DFT results

Crystal & Space group & Case & lab value & Theory & Result \\
\hline
hexagonal Na3Bi & P63/mmc & - & Na3Bi (P63/mmc): band gap = 0.3 eV (film, 2 layers, 5 K, scanning tunnelling spectroscopy) & HSE & computed maximum gap around the Fermi energy 0.237 eV; computed energy of the lowest unoccupied state relative to the highest occupied state 0.237 eV \\
MoTe4Br & - & sheet & - & revTPSS & conduction band minimum below the vacuum level 4.00 eV \\
zinc-blende indium monoantimonide & F-43m & (110) surface, 11.6 Å film & - & GGA-PBE & surface energy γ 0.39 J m⁻² \\
NbN & I41md & (110) surface, 13.4 Å film & - & r²SCAN & average nearest-neighbour interatomic distance 2.169 angstrom; slab thickness d between the centres of the outermost atoms 12.19 angstrom; minimum atomic pair distance r$_{min}$ 2.112 angstrom \\